Computed values

With HISS, we obtain for Pb2TiNbO6 (space group P4/mmm) (+2% biaxial strain in the (001) plane) a volume of 12.9 Å³/atom. Calculations on Al3BAs4 (space group R3m) with MACE-MPA-0 (machine-learned potential) yield a volume of 21.2 Å³/atom. Experiment gives PbO (P4/nmm) a volume of 19.64 Å³/atom (diffraction). Calculations on lead(II) oxide (space group P63/mmc) with r2SCAN+SOC yield a volume of 17.4 Å³/atom. In experiments on BaF2 (Fm-3m), the volume is 19.86 Å³/atom (diffraction). Calculations on fluorite-type barium fluoride with r2SCAN0 yield a volume of 19.6 Å³/atom. When AlPS4 (P222) is measured, the volume is 23.99 Å³/atom (diffraction). With r2SCAN+D3(BJ), we obtain for aluminum thiophosphate (space group P222) a volume of 25.0 Å³/atom. Calculations on ZnCdAt4 (space group P2221) with hybrid DFT (HSE06) yield a volume of 46.4 Å³/atom. Experiment gives unstrained As2Se3 (C2/m) a volume of 23.13 Å³/atom (diffraction). With MACE-MPA-0+D3(BJ) (machine-learned potential), we obtain for As2Se3 (space group C2/m) (-0.5% uniaxial strain along [010]) a volume of 24.3 Å³/atom. With hybrid DFT (HSE06), we obtain for Ni2AuSi (space group P4/mmm) a volume of 12.4 Å³/atom.